First-principles data

compound; space group; system; functional; remark; calculated E_g^dir [eV]; experimental value
zinc-blende InP; F-43m; -1% uniaxial strain along [110]; GW (G0W0@LDA); -; 0.981; unstrained InP (F-43m): band gap 1.3 eV (300 K)
monoclinic Cu2GeS3; Cc; -; rev-vdW-DF2; doubtful: the gap is so narrow that the bands may be crossed or inverted; 0.162; band gap 1.59 eV (exciton photoluminescence)